Simulation summary

When a B_C center in Hf2ZnC (space group No. 194) (1 of 8 replaced) is calculated with HSE06 (remark: doubtful: it includes the strain energy of another functional's geometry), the energy of substitution is 1.4 eV.

When La4CoNi3O10 (space group No. 2) is calculated with HSE06, the magnetic moment is 0.3 μ_B/atom.

We ran HSE12s on the (001) surface of CoCu8 (space group I4/mmm) (5.3 Å film) and found that its spin polarization around the Fermi energy is -1.75 % and its maximum local spin moment is 2.001 μB.

We ran HSE06 on the (110) facet of NbRhSb (space group No. 216) (film 4.3 angstroms in thickness) and found that its calculated band gap is 0.3 eV.

When Ga substituting for Ge (6-fold site) in SrGe2O5 (space group C2/c) (1 in 8) is calculated with LDA, the calculated maximum gap around the Fermi energy is 2.430 eV and the calculated HOMO-LUMO gap is 0.000 eV.

We ran r2SCAN+rVV10 on the (11-20) facet of In4PAsSb2 (space group No. 156) (film 11.0 angstroms in thickness) (remark: doubtful: it includes the strain energy of another functional's geometry) and found that its surface energy γ is 0.5 J/m2.

When Pt7Cu5 (space group Pmm2) is calculated with MGGAC, the electronic density of states near the Fermi level (within about 0.4 eV) is 0.651 states/eV per atom.

When the (101) facet of HfVAu4 (space group No. 123) (film 12.8 angstroms in thickness) is calculated with r2SCAN, the calculated band gap is 0.0 eV.

In experiments on Ta5Ga3 (I4/mcm), the formation enthalpy is -226.4 kJ/mol (powder, direct synthesis calorimetry at 1373 K). We ran r2SCAN on Ta5Ga3 (space group No. 140) and found that its formation energy from the elements is -0.3 eV atom⁻¹.

When the (001) surface of FeCo4Ni4 (space group I4/mmm) (5.2 Å film) is calculated with PBEsol+SOC, the magnetic moment is 1.4 μ_B/atom.

We ran LDA on Y6IrO12 (space group No. 148) and found that its maximum local spin moment is 1.474 μB.

When a Co_Se^× center in shandite-type Co3Sn2Se2 (supercell size: 28 atoms) is calculated with HSE06 (remark: doubtful), the net spin magnetization integrated over the cell is 17 μB.

When the (110) facet of NaBH3 (space group No. 2) (film 11.2 angstroms in thickness) is calculated with r2SCAN+D3(BJ), the calculated lowest direct bandgap is 5.254 eV.

We ran PBEsol on a neutral Al-on-As antisite in In3AlP2As2 (space group C2) (32-atom cell, from the pure elements) (remark: doubtful) and found that its formation energy E_f is 2.6 eV.

When TaNb11 (space group No. 10) is calculated with PBEsol, the cell volume per atom is 18 Å^3/atom.

We ran PBEsol+DMFT on a Pd_Ni center (site 1 of 3) in Ni3Fe (space group No. 129) (x_Pd = 16.7%) and found that its largest screened d-shell local moment in the paramagnetic phase is 2.184 μB and its maximum equal-time d-shell moment is 2.600 μB.

When the (110) surface of AgZnTe2 (space group I-42d) (4.4 Å film) is calculated with PBEsol+D3, the electronic density of states near the Fermi level (within about 0.2 eV) is 1.085 states/eV per atom.

We ran PET-OMAD-S (machine-learned potential) on Mg5Rh6Bi (space group No. 65) and found that its compression modulus is 128 GPa.

We ran SOGGA11 on a Vac_In^× center (site 2 of 2) in In2Ga5Sb7 (space group No. 160) (relative to the pure elements, supercell of 42 atoms) (remark: doubtful: it includes the strain energy of another functional's geometry) and found that its formation energy E_f is 0.8 eV.

When Na4MoN2SO (space group No. 1) is calculated with GAM (remark: doubtful: it includes the strain energy of another functional's geometry), the alloy formation enthalpy from the P-1 parent compounds Na4MoN2O2 and Na4MoN2S2 is 7.089 meV/atom.

We ran r2SCAN on Rb2NaHgF6 (space group I4/m) and found that its formation energy from the elements is -2.3 eV atom⁻¹.

We ran SevenNet-l3i5+D3(BJ) (machine-learned potential) on BaAl4O7 (space group No. 31) and found that its formation energy from the elements is -3.1 eV atom⁻¹.

When the (10-10) facet of MgYZn (space group No. 189) (film 12.9 angstroms in thickness) is calculated with r2SCAN, the electronic density of states near the Fermi level (within about 0.2 eV) is 0.874 states/eV per atom.

When the (101) surface of Ti4NbGe3 (space group I4/mcm) (11.3 Å film) is calculated with PET-OMAD-S (machine-learned potential), the surface energy γ is 1.9 J/m2.

We ran r2SCAN on CaThI6 (space group C2/m) (remark: doubtful: it includes the strain energy of another functional's geometry) and found that its formation energy from the elements is -1.7 eV atom⁻¹.

When AuAg4In7 (space group No. 38) is calculated with r2SCAN+SOC, the electronic density of states near the Fermi level (within about 0.4 eV) is 0.356 states/eV per atom.

When Mg4CdHg5S2Se8 (space group Pm) is calculated with r2SCAN, the effective mass of electrons is 0.07 mₑ.

We ran r2SCAN on a Vac_O^× center (next to 1 Si) in HfSn2SiO8 (space group No. 71) (relative to the pure elements, supercell of 24 atoms) and found that its formation energy E_f is 4.2 eV.

We ran PBEsol on Sc substituting for Ca in CaTiSb2 (space group R3m) (1 in 7) and found that its electronic density of states near the Fermi level (within about 0.4 eV) is 0.567 states/eV per atom.

When InAlTe3 (space group No. 14) is calculated with HSE03, the calculated lowest direct bandgap is 1.310 eV.

When an Ir_Rh center (site 1 of 5) in Rh12CoNi3 (space group No. 123) (x_Ir = 8.33%) is calculated with HSE12s (remark: doubtful), the net spin magnetization integrated over the cell is 14.73 μB.

We ran r2SCAN on the (10-10) facet of Ru5Ir (space group No. 189) (film 8.1 angstroms in thickness) and found that its surface energy γ is 3.6 J/m2.